* anatase-type SnO2 in I41/amd: optB88-vdW volume 14.4 Å³ per atom; vs experiment: SnO2 (P42/mnm): volume 11.91 Å³/atom (diffraction)
* double perovskite BiNaCs2F6: PBE volume 20.4 Å³ per atom; vs experiment: volume 19.40 Å³/atom (diffraction)
* Sc4AgPb intermetallic in #187: SevenNet-0 (machine-learned potential) volume 23.0 Å³ per atom
* titanium molybdenum nitride Ti3MoN2 in #44, uniaxial strain ∥ [001]: +1.5%: PET-OMat-S (machine-learned potential) volume 12.6 Å³ per atom
* WTaCuAl5 intermetallic in #123: PBE volume 15.3 Å³ per atom
* molybdenum boride Mo5B6 in #65, ε_biax = +1.5% in the (001) plane: PBEsol volume 9.9 Å³ per atom
* palladium nickel germanide PdNiGe in #31: PET-OMat-S (machine-learned potential) (remark: doubtful: it relaxed to a cell whose proportions differ from the given one's by over 8%) volume 14.0 Å³ per atom
* hafnium tantalum silicide HfTa3Si4 in #6: rev-vdW-DF2 volume 15.7 Å³ per atom
* tantalum niobium phosphide TaNbP2 in #7, ε_biax = +1.5% in the (001) plane: PBEsol volume 15.7 Å³ per atom
* Al6CuRh2NiCo2 in #25: MACE-MPA-0 (machine-learned potential) volume 12.6 Å³ per atom
* HgCdSSe in #160, at 1 gigapascals: PBEsol volume 26.4 Å³ per atom
* HfZr3N4 in Cmmm, +1.6% biaxial strain in the (010) plane: PET-OMat-S (machine-learned potential) volume 12.3 Å³ per atom
* AlLa intermetallic in #221: PBEsol volume 26.4 Å³ per atom
* Ga2BAs3 in #156, at 0.5 gigapascals: r2SCAN volume 19.6 Å³ per atom
* löllingite-type RuAs2, uniaxial strain ∥ [010]: +1%: SevenNet-0 (machine-learned potential) volume 17.3 Å³ per atom; vs experiment: unstrained RuAs2 (Pnnm): volume 16.61 Å³/atom (diffraction)
* Ba3Zr2SnO9 in P-3m1: rigid-ion Morse (force field) volume 14.5 Å³ per atom